DFT results

We ran SOGGA11 on KBiHf2O6 in P4mm and found that its V/N is 14.7 Å³ per atom.

When TiLa<sub>2</sub>SrO<sub>6</sub> in #148 is calculated with r²SCAN, the V/N is 14.7 Å³ per atom.

When cubic boron arsenide (-3% [001] uniaxial strain) is calculated with r²SCAN, the V/N is 13.4 Å³ per atom. As measured, unstrained BAs (F-43m) has a volume of 13.63 Å³/atom (diffraction).

When SnCd<sub>3</sub>S<sub>2</sub>Te<sub>2</sub> in #156 (P = 6 GPa) is calculated with vdW-DF3-opt2, the V/N is 27.8 Å³ per atom.

When Ca<sub>3</sub>GeO in #74 is calculated with MACE-MPA-0 (machine-learned potential), the V/N is 21.7 Å³ per atom. Measurements on Ca3GeO (Pm-3m) find a volume of 21.14 Å³/atom (diffraction).

We ran vdW-DF-cx on Bi<sub>2</sub>SnSe<sub>2</sub>Te<sub>2</sub> in #160 ((0001) biaxial strain, ε = -1.6%) and found that its V/N is 31.2 Å³ per atom.

We ran PBEsol on L21 InCu<sub>2</sub>Sc and found that its V/N is 15.8 Å³ per atom. Experiment gives it a volume of 16.09 Å³/atom (diffraction).

When AgCuCa<sub>10</sub> in #139 is calculated with r2SCAN+rVV10, the V/N is 35.7 Å³ per atom.

When zinc blende SiGe in #216 ((110) biaxial strain, ε = +2%) is calculated with PBEsol, the V/N is 21.9 Å³ per atom.

We ran r2SCAN+SOC on ZnSn<sub>2</sub>PbS<sub>4</sub> in #8 and found that its V/N is 25.8 Å³ per atom.

We ran r2SCAN+D4 on Ga<sub>3</sub>AlSr<sub>2</sub>S<sub>4</sub>Se<sub>4</sub> in #6 and found that its V/N is 25.1 Å³ per atom.

We ran HSE06 on calcium peroxide in #15 and found that its V/N is 12.7 Å³ per atom.

We ran LAK on Au<sub>2</sub>BeSiTe<sub>4</sub> in #82 and found that its V/N is 28.8 Å³ per atom.

When Cs2RbCl3 in P-3m1 is calculated with MACE-MPA-0 (machine-learned potential), the V/N is 41.5 Å³ per atom.

We ran rMS-RPBEl on half-Heusler PtTiGe in #216 (-1% [111] uniaxial strain) and found that its V/N is 17.5 Å³ per atom.

When AlGaBAs<sub>3</sub> in #156 (P = 5 GPa) is calculated with r²SCAN, the V/N is 18.8 Å³ per atom.

When ZrNa<sub>2</sub>Li<sub>2</sub>S<sub>3</sub>Se in #1 is calculated with PET-OMat-S (machine-learned potential), the V/N is 27.2 Å³ per atom.

We ran SevenNet-0 (machine-learned potential) on AgGeSiP3 in P1 and found that its V/N is 21.0 Å³ per atom.

When RbCsS in #166 is calculated with mBEEF, the V/N is 43.3 Å³ per atom.

We ran PBEsol on AlSc<sub>3</sub>N<sub>4</sub> in #139 (P = 10 GPa) and found that its V/N is 10.1 Å³ per atom.

We ran PBEsol on CuO in P42/mmc (-2.4% uniaxial strain along [001]) and found that its V/N is 10.6 Å³ per atom. In the lab, unstrained CuO (C2/c) shows a volume of 10.13 Å³/atom (diffraction).

When Ti<sub>4</sub>HfS<sub>10</sub> in #12 is calculated with rVV10, the V/N is 20.3 Å³ per atom.

We ran SevenNet-l3i5 (machine-learned potential) on PrIrPt in Imma and found that its V/N is 19.6 Å³ per atom.

When ScPt6Zn in P4/mmm is calculated with PET-OMat-S (machine-learned potential), the V/N is 15.6 Å³ per atom.

We ran SOGGA11-X on MgH4O2BrCl in Cm and found that its V/N is 14.9 Å³ per atom.

We ran PET-MAD-S 1.6 (machine-learned potential) on Ga4AlBAs6 in P3m1 and found that its V/N is 21.2 Å³ per atom.

When AlAgLaSr in #216 is calculated with WC, the V/N is 27.7 Å³ per atom.

We ran HSE06 on Ni<sub>2</sub>Sr<sub>5</sub>BaO<sub>8</sub> in #5 and found that its V/N is 16.0 Å³ per atom.

When cubic calcium hexafluorozirconate ((001) biaxial strain, ε = +2.4%) is calculated with r²SCAN, the V/N is 20.3 Å³ per atom.

We ran MEAM (force field) on Fe<sub>3</sub>Mn<sub>2</sub> in #12 and found that its V/N is 12.0 Å³ per atom.

We ran PBEsol on Cd2MnSe3 in P63mc (remark: not the ground state) and found that its V/N is 26.9 Å³ per atom.

When PbGeSe<sub>2</sub> in #129 is calculated with HSEsol, the V/N is 25.3 Å³ per atom.